Computed values

- monoclinic MgRb₂Se₄Si [C2, #5]: r2SCAN+rVV10 net spin moment 0.0 μ_B/atom
- orthorhombic bismuth metasilicate [Cmc2₁, #36]: G0W0 with spin-orbit coupling theoretical bandgap energy 4.2 eV
- RbIO3 [R3m]: G0W0 with the Bethe-Salpeter equation (from r2SCAN) theoretical Eg^opt (G0W0+BSE) 4.59 eV, lowest direct exciton energy (G0W0+BSE) 4.59 eV, theoretical Eb of the optical-gap exciton 0.52 eV [lab value: band gap 4.0 eV (powder)]
- orthorhombic AuK₂Sb [Cmcm, #63]: r2SCAN+rVV10 mass per unit volume 5.02 g/cc, energy above the convex hull of competing phases -37 meV/atom, energy of cohesion 2.70 eV per atom
- cubic PdSSe [P2₁3, #198], wavelength: 633, thickness: 10: r²SCAN b* -5, chroma C* 9, integrated solar absorptance A_sol of an optically flat surface 47 %, daylight transmission through a film of thickness 10 nm 36 %, photon-energy span of the hyperbolic band 0.00 eV
- Bi2Ga3Te6 [P-3m1]: r2SCAN+rVV10 mass per unit volume 6.41 g/cc, energy above the convex hull of competing phases 25 meV/atom, energy of cohesion 2.98 eV per atom
- BaTeO3 [R3c]: HSE ΔHf -1.9 eV per atom
- tetragonal F₅ORb₂V [I4mm, #107]: HSE theoretical Eg (direct) 4.98 eV
- LiSb5S8 [P-1]: a learned potential, harmonic, on a structure that the potential relaxed and DFT didn't lowest Γ-point optical phonon frequency from a machine-learned potential (negative if imaginary) 33 cm^-1, highest zone-centre mode wavenumber from an ML force field neglecting LO/TO splitting 417 cm^-1, phonon ω_min over cell-doubling q (ML potential, < 0 if imaginary) 14 cm^-1, most negative phonon frequency (MLIP, 0 if no imaginary modes) 0 cm^-1, MLIP maximum phonon frequency 430 cm^-1, first moment of the normalised phonon DOS from a machine-learned potential 181 cm^-1
- cubic ClLi₃Mo₃Na₄O₁₂ [P-43n, #218]: r²SCAN electronic contribution to the dielectric constant 2.39, min. optical phonon freq. (Γ point) 58 cm^-1, highest Γ-point phonon frequency including LO–TO splitting 924 cm^-1, average frequency of the IR-active modes 166 cm^-1
- hexagonal B₆ScTi₂ [P6/mmm, #191]: r2SCAN, fully quasi-harmonic r2SCAN full-QHA average linear CTE at 300 K 5.4 ×10⁻⁶ K⁻¹
- orthorhombic Br₆CaPb₂ [Immm, #71]: r²SCAN volume 32 Å³ per atom
- hexagonal Al₂GaNi₃ [P6/mmm, #191]: r²SCAN ΔHf -0.5 eV per atom
- monoclinic F₂I₃Ir [C2/m, #12]: r2SCAN, for the best-conducting or the mean polarisation first plasmon energy Ep (best-conducting or mean polarisation) 4.14 eV
- alpha-gallium(III) phosphate: r²SCAN volume 13 Å³ per atom [lab value: volume 12.60 Å³/atom (173 K, diffraction)]
- tetragonal Cl₄CuLi₃ [I4/mmm, #139]: r2SCAN+rVV10 mass per unit volume 2.88 g/cc, energy above the convex hull of competing phases 49 meV/atom, energy of cohesion 3.48 eV per atom
- trigonal bismuth(III) iodide (BiI₃) [P-31m, #162]: HSE theoretical Eg (direct) 2.88 eV [lab value: BiI3 (R-3): smallest direct gap 1.96 eV (single crystal, spectroscopic ellipsometry)]
- rhombohedral La₄Th [R-3m, #166]: PBEsol with the coupling to phonons electronic specific heat coefficient γ 59.19 mJ/(mol K²)
- tetragonal LiNaTe [P4/nmm, #129]: r2SCAN+rVV10 ΔHf -1.2 eV per atom
- trigonal BiHgK [P3m1, #156]: r2SCAN+rVV10 ΔHf -0.3 eV per atom
- tetragonal ClIZn [P4₂/nmc, #137], temperature: 300, bands: hse06, carriers: holes, doping: 19: AMSET (r2SCAN's bands fitted to HSE06's, with spin-orbit coupling) p-type carrier mobility at 300 K computed with AMSET 4 cm2/V·s, AMSET-calculated p-type mobility at 300 K along the axis with the second-highest mobility 6 cm2/V·s, polar optical phonon (POP) fraction of intrinsic hole scattering at 300 K 92 %, intrinsic hole–polar-phonon scattering rate at 300 K 283.7 per ps, AMSET-calculated mobility at 300 K for a hole concentration of 10¹⁹ cm⁻³ 5 cm2/V·s, AMSET electrical conductivity at 300 K for a hole concentration of 10¹⁹ cm⁻³ 8 S/cm
- orthorhombic indium monobromide (InBr) [Cmcm, #63]: r2SCAN+rVV10 with independent particles and HSE06's gap, where absorption reaches 1 per μm (remark: by direct transitions alone, 0.50 eV above the indirect gap) absorption onset (α = 1 μm⁻¹) 1.71 eV
- monoclinic Cd₂Mn₃O₈ [C2/m, #12]: r2SCAN+U minimum VB1–VB2 splitting over states near the VBM 0.15 eV, hole effective mass in the lightest direction 2.23 m_e, largest principal effective mass of holes 8.22 m_e, separation ΔE between the top valence band and the next lower band at the hole band edge 0.52 eV, splitting between the spin-up and spin-down conduction band minima 0.59 eV, depth of the highest opposite-spin valence state below the valence band maximum 0.34 eV
- orthorhombic Cu₂NaNbS₄ [Ama2, #40]: r2SCAN+rVV10 mass per unit volume 3.41 g/cc, energy above the convex hull of competing phases 34 meV/atom, energy of cohesion 4.42 eV per atom
- Na8PdBi7Sb2 [P4/mmm]: r2SCAN+rVV10 integrated solar absorptance A_sol of an optically flat surface 31 %, negative of the ratio of the real to the imaginary part of the permittivity at 633 nm 1.91, reflectivity R(λ = 633 nm) 65 %, light transmittance τv of a layer of thickness 10 nm under daylight illumination 57 %, reflectance difference between polarizations at 633 nm 66 points
- monoclinic AlLiO₆Si₂ [P2₁, #4]: r2SCAN, an upper bound ferroelectric switching barrier 12.6 meV/atom
- cubic AlAuHf [F-43m, #216]: PBEsol, at 300 K with vibrations atomic volume at 300 K with phonon contributions (PBEsol) 20.21 Å³ per atom
- tetragonal sodium lanthanum oxide (NaLaO₂) [I4₁/amd, #141]: r2SCAN, of the electrons alone, at long wavelengths refr. index 1.907, birefringence 0.028
- hexagonal CrNbSi [P-62m, #189]: GGA-PBE volume 14 Å³ per atom
- CsNaAc2O4 [P-6m2]: r²SCAN mass per unit volume 6.81 g/cc, energy of cohesion 5.22 eV per atom
- tetragonal Hf₂InTc [P4/mmm, #123]: r²SCAN mass per unit volume 12.21 g/cc, energy above the convex hull of competing phases -12 meV/atom, energy of cohesion 5.80 eV per atom, density of states at the Fermi level 0.22 per eV per atom
- hexagonal H₆K₂Ti [P-62m, #189]: HSE theoretical Eg (direct) 4.34 eV